How well do first-principles methods describe Lu2C3N6 (R32)?

### Lattice constant a
| source | value | notes |
|---|---|---|
| r²SCAN | 6.222 Å | calculated |
| HSE06 | 6.277 Å | calculated |
| measured | 6.273 Å | 293 K, diffraction |

### Volume
| source | value | notes |
|---|---|---|
| GGA-PBE | 15.55 Å³/atom | calculated |
| r²SCAN+rVV10 | 14.98 Å³/atom | calculated |
| PET-MAD-S 1.6 (machine-learned potential) | 15.29 Å³/atom | calculated |
| r²SCAN | 15.16 Å³/atom | calculated |
| TPSSh | 14.67 Å³/atom | calculated |
| AM05 | 15.22 Å³/atom | calculated |
| r²SCAN+D3 | 15.01 Å³/atom | calculated |
| GGA-PBEsol | 15.01 Å³/atom | calculated |
| HSE12s | 15.38 Å³/atom | calculated |
| r²SCAN+SOC | 15.13 Å³/atom | calculated |
| SCAN+rVV10 | 14.92 Å³/atom | calculated |
| PET-OMAD-S (machine-learned potential) | 14.73 Å³/atom | calculated |
| HSE06 | 15.38 Å³/atom | calculated |
| measured | 15.16 Å³/atom | 293 K, diffraction |

### Lattice constant c
| source | value | notes |
|---|---|---|
| HSE06 | 14.88 Å | calculated |
| r²SCAN | 14.92 Å | calculated |
| measured | 14.681 Å | 293 K, diffraction |